{"compound": "barium copper oxide BaCu2O2", "space_group": "I41/amd", "system": "(110) biaxial strain, ε = +3%", "method": "r2SCAN meta-GGA", "average volume per atom [Å³ per atom]": 16.8, "measured": "unstrained BaCu2O2 (I41/amd): volume = 16.48 Å³/atom (diffraction)"}